hexagonal TaN (tantalum(III) nitride) (P-62m, No. 189) by HISS+SOC -> mean atomic volume 11.1 Å³/atom [experimental value: volume 11.34 Å³/atom (diffraction)]
orthorhombic VW3 (Immm, No. 71) by GGA-PBEsol -> mean atomic volume 15.0 Å³/atom
trigonal Hf3C2N (P-3m1, No. 164), +3.6% [0001]/[1-100] shear strain by r²SCAN -> avg. NN distance rNN 2.252 angstrom, minimum first-shell distance around N 2.266 angstrom, largest N–ligand distance in the first coordination shell 2.357 angstrom
trigonal ordered InP0.5As0.5 (P3m1, No. 156), (0001) in-plane biaxial strain of -2.4% by GGA-PBEsol -> min. optical phonon freq. at Γ (imag. as negative) 34.10 cm^-1